Computed values

triclinic ScNaNbVO₇ (space group No. 1) by DFT-r2SCAN -> hole mass (harmonic mean over directions) 2.770 m_e, energy of mixing from ScNaV2O7 and ScNaNb2O7 in the C2 structure 6.156 meV/atom
Rh3Zn (space group I4/mmm) by mBEEF -> density of states within about 0.4 eV of the Fermi level 0.765 states/eV per atom
ilmenite-type CaSnO₃, substitutional Co impurity at the Ca site (Co_Ca), substituted fraction x = 1/8 by r2SCAN+rVV10 -> calculated widest gap near the Fermi level 2.026 eV, calculated gap between filled and empty levels 2.026 eV [lab value: undoped CaSnO3 (R-3): band gap = 4.4 eV (powder, optical absorption)]
SbS₂, substitutional Bi impurity at the S site (Bi_S) (next to 1 Sb) in a sheet, substituted fraction x = 1/20 by DFT-PBEsol -> substitution energy 1.61 eV
(001) monoclinic V₅Se₂S₂ surface (space group No. 12), 12.9 Å thick by DFT (LDA) -> calculated band gap 0.00 eV
orthorhombic Ti₂Cr₂GaS₈ (space group No. 44), substitutional Se impurity at the S site (Se_S) (next to 2 Cr, 1 Ga and 1 Ti), substituted fraction x = 1/16 by MS0 -> density of states within about 0.4 eV of the Fermi level 0.086 states/eV per atom, spin polarisation near the Fermi level 82.85 %, net spin moment of the cell 13.97 μB, largest spin moment on one atom 2.852 μB
orthorhombic Ga₂Mg₃Bi₃ (space group No. 69) by PET-MAD-S 1.6 (machine-learned potential) -> energy of formation 0.02 eV per atom
Sr2CuO3 (space group Immm), P substituting for Cu, 1 in 5 by DFT-PBEsol -> density of states within about 0.4 eV of the Fermi level 0.119 states/eV per atom
(100) tetragonal BaPd₂InGe surface (space group No. 129), 6.7 Å thick by DFT-r2SCAN -> mean distance to the nearest neighbour 2.724 Å, distance between the film's outermost nuclei 4.688 Å, shortest distance between two atoms 2.446 Å
(001) cementite-type Cr₃C surface, 4.5 Å thick by r2SCAN+rVV10 -> density of states within about 0.2 eV of the Fermi level 0.671 states/eV per atom
Ti2PdSi2 (space group P4/mbm) by DFT-r2SCAN -> lattice constant a 6.240 Å, lattice constant c 3.778 Å, density 5.831 g/cm³, mean distance to the nearest neighbour 2.450 Å, mean distance from Si to its 9 nearest neighbours 2.562 Å
rhombohedral ZnSb₂Te (space group No. 160), substitutional Br impurity at the Te site (Br_Te), substituted fraction x = 1/7 by DFT (LDA) (remark: doubtful: it includes the strain energy of another functional's geometry) -> substitution energy -0.37 eV
monoclinic Tl₄ZrS₄ (space group No. 12), substitutional Zn impurity at the Tl site (Zn_Tl) (4-fold site), substituted fraction x = 1/12 by r2SCAN+rVV10 -> substitution energy 1.05 eV
hexagonal Hf₂GeSb (space group No. 194), neutral Sb antisite on the Ge site (Sb_Ge), simulation box of 32 atoms by optB88-vdW -> density of states within about 0.4 eV of the Fermi level 0.454 states/eV per atom
hexagonal UPdSn (space group No. 194), neutral missing U atom (V_U), pure-element reservoirs, 36-atom supercell by DFT (LDA) (remark: doubtful: it includes the strain energy of another functional's geometry) -> defect formation energy 0.91 eV
(101) tetragonal BaSc₂As₂ surface (space group No. 139), 8.3 Å thick by DFT-PBEsol -> density of states within about 0.2 eV of the Fermi level 1.133 states/eV per atom
(112̄0) rhombohedral LaAu₄AgGa₂ surface (space group No. 166), 11.1 Å thick by PET-OMAD-S (machine-learned potential) -> surface energy 0.82 J/m²
2H-NbSe₂, substitutional As impurity at the Se site (As_Se), substituted fraction x = 1/16 by HSE06+D3(BJ) (remark: doubtful: the cells may differ in a second way, such as a distortion that only some of them made, so their differences needn't come from the stated change) -> density of states within about 0.4 eV of the Fermi level 0.528 states/eV per atom
(112̄0) rhombohedral KPtF₆ surface (space group No. 148), 7.4 Å thick by SevenNet-0 (machine-learned potential) -> surface energy 0.10 J/m²
monoclinic Ag₅Sn (space group No. 12) by DFT-PBEsol -> lowest optical phonon at the zone centre (negative if imaginary) 70.07 cm⁻¹
BaSrSi (space group F-43m) by r2SCAN+SOC -> mean electron mass 1.19 electron masses
As (space group P-3m1), sheet, 4 layers by LDA+SOC -> density of states within about 0.2 eV of the Fermi level 0.110 states/eV per atom
rhombohedral YCuF₆ (space group No. 148) by LMBJ -> largest spin moment on one atom 1.411 μB
(101̄0) hexagonal Mn₃Cu₄Ge₂ surface (space group No. 189), 17.9 Å thick by r2SCAN+rVV10 -> density of states within about 0.2 eV of the Fermi level 0.354 states/eV per atom, spin polarisation near the Fermi level -7.47 %, largest spin moment on one atom 4.053 μB